Formula & Symmetry & Case & expt. & Method & Remark & Result \\
\hline
TaNbO5 & Pmm2 & - & - & PBE & - & volume per atom 12.8 Å³ per atom \\
monoclinic Nb6C5 & - & - & volume 12.00 Å³/atom (diffraction) & LDA & - & volume per atom 11.8 Å³ per atom \\
ordered Hf0.5Zr0.5O2 & Cmmm & [100] axis strained uniaxially by +3% & - & PET-MAD-S 1.6 (machine-learned potential) & - & E_strained − E_unstrained 13.04 meV atom⁻¹; σ_uniaxial (tensile > 0) 10.76 GPa \\
TaNb3As2Sb2 & Pmm2 & - & - & SevenNet-l3i5 (machine-learned potential) & without LO-TO splitting & top zone-centre optical mode 252 cm⁻¹ \\
Eu2Rh3Ag7 & P2/m & - & - & PBE+U & - & lattice constant a 5.667 angstrom; cell parameter along the b axis 4.571 angstrom; c 9.521 angstrom; β (conventional cell) 91.90 ° \\
HfPtS4 & P2/m & [100] axis strained uniaxially by +1.5% & - & PBE+D3(BJ) & - & lattice constant a 5.717 angstrom; cell parameter along the b axis 3.585 angstrom; c 5.851 angstrom; density 6.954 g/cm^3; mean nearest-neighbour (NN) spacing 2.442 angstrom; shortest Pt–X distance (X in the first shell) 2.416 angstrom \\
Mg2MoN2F & P-6m2 & - & - & LDA & - & volume per atom 11.2 Å³ per atom \\
Ga6Te3Se2S & - & two-dimensional crystal, uniaxial Δa/a0 = +6%, with a the shortest lattice vector & - & PBE & - & mean nearest-neighbour (NN) spacing 2.524 angstrom; distance between the outermost atomic planes 4.864 angstrom; shortest Te–X distance (X in the first shell) 2.668 angstrom; longest Te–neighbour distance in the first coordination sphere 2.701 angstrom; in-plane lateral strain -1.008 % \\
Heusler VCo2Al & - & - & saturation moment per atom 0.412 μB (L2_1/B2, partial B2 disorder) & r2SCAN & - & net magnetization 0.50 μB/atom \\
AlB3N4 & Pmm2 & - & - & LDA & - & volume per atom 9.7 Å³ per atom \\
TaCuAl10 & R-3 & [0001] axis strained uniaxially by -2% & - & PBEsol & - & volume per atom 15.6 Å³ per atom \\
Ta5WN3 & Cm & - & - & MACE-MPA-0 (machine-learned potential) & - & bulk modulus B0 298 GPa \\